Compound & Symmetry & System & Theory & Electron work function [eV] & experiment \\
\hline
In3Te2S & Imm2 & (010) surface & DFT-r2SCAN & 4.0 & - \\
(113)-oriented orthorhombic HfNb₄Mo surface & Pmma & - & DFT-r2SCAN & 4.5 & - \\
LiAg11Au4 & I4/mmm & (111) surface & DFT-r2SCAN & 4.5 & - \\
HfNb2Sn & P42/mmc & (201) surface & DFT-PBEsol & 4.0 & - \\
(210)-oriented cubic ZnAl₃ surface & Pm-3m & - & DFT-r2SCAN & 4.3 & - \\
(01-11)-oriented trigonal Sn₃SbTe₂ surface & P-3m1 & - & r2SCAN+rVV10 & 4.5 & - \\
VSi2 & Ccce & (011) surface & DFT-r2SCAN & 4.5 & VSi2 (P6422): work function = 4.63 eV (photoemission in ultrahigh vacuum) \\
(310)-oriented cubic Ti₃W surface & Fm-3m & - & DFT-r2SCAN & 3.6 & - \\